When SbP4TaO10 (#7) (-0.5% biaxial strain in the (010) plane) is calculated with PBE, the strain energy is 0.159 meV atom⁻¹ and the average of the two in-plane principal stresses (tension taken as positive) is -0.288 GPa.

We ran PBEsol on Cd2SeTe (R3m) (-1.5% biaxial strain in the (0001) plane) and found that its lowest zone-center optical phonon frequency (negative if imaginary) is 27.00 1/cm.

We ran GFN1-xTB (tight binding) on WMoS4 (P-6m2) (+0.75% biaxial strain in the (0001) plane) (remark: doubtful: it relaxed to a cell whose proportions differ from the given one's by over 8%) and found that its strain energy is 1.272 meV atom⁻¹ and its average of the two in-plane principal stresses (tension taken as positive) is 1.574 GPa.

When Li2TaPO6 (R3) is calculated with TPSS (remark: doubtful: it includes the strain energy of another functional's geometry), the E_form is -2.33 eV atom⁻¹.

In experiments on unstrained BaO2 (I4/mmm), the volume is 16.52 Å³/atom (diffraction). We ran optB88-vdW on tetragonal BaO2 (+2% uniaxial strain along [100]) and found that its cell volume per atom is 17.1 Å³/atom.

We ran WC on CaMg2As2 (#164) and found that its G_Hill is 37.84 GPa, its isotropic Young's modulus in the Voigt–Reuss–Hill (VRH) scheme is 91.88 GPa, its C11 is 106.8 GPa, its C12 is 36.37 GPa and its C13 is 27.85 GPa.

We ran MACE-MPA-0 (machine-learned potential) on NaLaZr2O6 (#123) and found that its bulk elastic modulus is 166 GPa.

When W3GeSi5 (#8) is calculated with PET-OMAD-S (machine-learned potential), the bulk elastic modulus is 210 GPa.

We ran PBEsol on Cd3SeTe2 (#164) (remark: doubtful: it includes the strain energy of another functional's geometry) and found that its E_form is -0.29 eV atom⁻¹.

When TaVS2Se2 (#156) (at 1.5 GPa) is calculated with vdW-DF-C09, the density of electronic states g(E) within roughly 0.2 eV on either side of the Fermi level is 0.697 states/eV per atom, the spin polarization near the Fermi level is -7.21 % and the maximum site-projected spin moment is 0.633 Bohr magnetons.

We ran PBEsol on Ti3AlC2 (#194) and found that its cell volume per atom is 12.4 Å³/atom.

When NbP (P-6m2) is calculated with SevenNet-0 (machine-learned potential), the lowest zone-center optical phonon frequency (negative if imaginary) is 253.4 1/cm.

When WMoP2I2 (#26) (-1.5% biaxial strain in the (010) plane) is calculated with r2SCAN, the density of electronic states g(E) within roughly 0.4 eV on either side of the Fermi level is 0.564 states/eV per atom.

In the lab, unstrained MgTe (β, wurtzite, P63mc) shows a band gap of 3.49 eV (direct). We ran r2SCAN+rVV10 on wurtzite MgTe (#186) (+3% uniaxial strain along [1-100]) and found that its calculated E_gap is 3.03 eV.

We ran PBE+U on Ag2NiGeO4 (#25) (+2% biaxial strain in the (001) plane) and found that its net magnetic moment μ is 0.18 μ_B/atom.

We ran AM05 on HfNiSi2 (#31) and found that its E_form is -0.70 eV atom⁻¹.

When AuCu2Cl3 (#156) is calculated with LDA, the E_form is -0.43 eV atom⁻¹.

We ran PBEsol on TaWTiN3 (P-62c) and found that its cell volume per atom is 10.5 Å³/atom.

We ran MACE-MPA-0 (machine-learned potential) on Ge13Sn3 (#8) and found that its E_form is 0.03 eV atom⁻¹.

When In2Co3Ni3C2 (P-4m2) is calculated with PET-OMat-S (machine-learned potential), the cell volume per atom is 11.4 Å³/atom.

When SnGe2Si3N8 (#6) (+2.4% biaxial strain in the (001) plane) is calculated with PET-OMAD-S (machine-learned potential), the cell volume per atom is 12.3 Å³/atom.

When CaSrNF (R3m) (+1% biaxial strain in the (0001) plane, other dimensions held) is calculated with PBEsol, the static k value is 23.2.

When WO3 (Pm-3m) (+2% uniaxial strain along [001], other dimensions held) is calculated with PBE (remark: without LO-TO splitting), the highest-frequency Γ mode without LO–TO splitting is 541 1/cm.

We ran PBEsol on GeAs2S2Te2 (#8) and found that its cell volume per atom is 25.5 Å³/atom.

When Sc5InN6 (P2/m) is calculated with r2SCAN, the lowest zone-center optical phonon frequency (negative if imaginary) is 128.6 1/cm.

We ran PBE on TiZrSi2O8 (#119) and found that its cell volume per atom is 10.6 Å³/atom.

When SnSi2O6 (#5) (+2% uniaxial strain along [001], other dimensions held) is calculated with HSE06@PBE, the calculated smallest direct gap is 5.389 eV.

When In3GaSe2S2 (R3m) (-0.5% biaxial strain in the (0001) plane) is calculated with PBE+D3(BJ), the harmonic mean of the directional hole effective masses is 0.239 m_e.

When GeSe (#72) is calculated with vdW-DF-cx, the energy difference ΔE vs. the rock salt (B1) structure is 118.2 meV atom⁻¹.

When CaMnCo10 (#191) is calculated with PBE, the density of electronic states g(E) within roughly 0.4 eV on either side of the Fermi level is 1.237 states/eV per atom, the spin polarization near the Fermi level is -75.82 % and the maximum site-projected spin moment is 3.889 Bohr magnetons.

We ran PBE0 on In3Ga2P2As3 (R3m) and found that its calculated smallest direct gap is 1.282 eV.

When MnFePtNi (P4mm) is calculated with revTPSS, the cell volume per atom is 12.6 Å³/atom.